{"formula": "Sb2TeS2", "sg": "No. 160", "xc": "HSE06+D3", "volume [Å³ per atom]": 25}
{"formula": "CdSiBi2", "sg": "No. 122", "xc": "r2SCAN+rVV10", "volume [Å³ per atom]": 33}
{"formula": "pyrite-type MgO2", "xc": "r2SCAN", "volume [Å³ per atom]": 9}
{"formula": "SrNi2V2O8", "sg": "No. 110", "xc": "r2SCAN+U", "volume [Å³ per atom]": 12, "expt.": "volume 11.84 Å³/atom (diffraction)"}
{"formula": "Ba2ZnN2", "sg": "No. 139", "xc": "r2SCAN", "volume [Å³ per atom]": 23, "expt.": "volume 22.51 Å³/atom (diffraction)"}
{"formula": "Ce2Pt8P", "sg": "No. 38", "xc": "r2SCAN", "volume [Å³ per atom]": 18}
{"formula": "Pd3Ge", "sg": "No. 140", "xc": "r2SCAN+rVV10", "volume [Å³ per atom]": 15}
{"formula": "spinel Mg2GeO4", "xc": "r2SCAN", "volume [Å³ per atom]": 10, "expt.": "volume 10.01 Å³/atom (diffraction)"}
{"formula": "Mn2Rh", "sg": "No. 63", "xc": "r2SCAN", "volume [Å³ per atom]": 14}
{"formula": "Ir2Cu", "sg": "P-3m1", "xc": "r2SCAN", "volume [Å³ per atom]": 13}
{"formula": "Ga2GeSe", "sg": "No. 122", "xc": "r2SCAN", "volume [Å³ per atom]": 24}
{"formula": "GaAl4Sb5", "sg": "No. 160", "xc": "HSE06", "volume [Å³ per atom]": 29}
{"formula": "La7Ir5", "sg": "No. 12", "xc": "r2SCAN", "volume [Å³ per atom]": 28}
{"formula": "Ca10Al6Ge9", "sg": "No. 166", "xc": "r2SCAN", "volume [Å³ per atom]": 23}
{"formula": "CuInSiS4", "sg": "I-4", "xc": "r2SCAN", "volume [Å³ per atom]": 22}
{"formula": "AuScS2", "sg": "No. 166", "xc": "r2SCAN+rVV10", "volume [Å³ per atom]": 22}
{"formula": "Hf2ZrGe2", "sg": "P4/mbm", "xc": "r2SCAN", "volume [Å³ per atom]": 19}
{"formula": "NaBa3O", "sg": "No. 194", "xc": "r2SCAN", "volume [Å³ per atom]": 42}
{"formula": "SrIrO4", "sg": "No. 15", "xc": "r2SCAN", "volume [Å³ per atom]": 15}
{"formula": "Ca2PF", "sg": "No. 59", "xc": "r2SCAN", "volume [Å³ per atom]": 21}
{"formula": "γ′-TiCo3", "xc": "r2SCAN", "volume [Å³ per atom]": 12, "expt.": "volume 11.38 Å³/atom (diffraction)"}
{"formula": "BaS3", "sg": "P-421m", "xc": "r2SCAN", "volume [Å³ per atom]": 25, "expt.": "BaS3 (P21212): volume 24.16 Å³/atom (diffraction)"}
{"formula": "NdFeO3", "sg": "No. 62", "xc": "r2SCAN", "volume [Å³ per atom]": 12, "expt.": "volume 11.82 Å³/atom (293 K, diffraction)"}
{"formula": "HgNb2Te4", "sg": "No. 156", "xc": "r2SCAN+rVV10", "volume [Å³ per atom]": 29}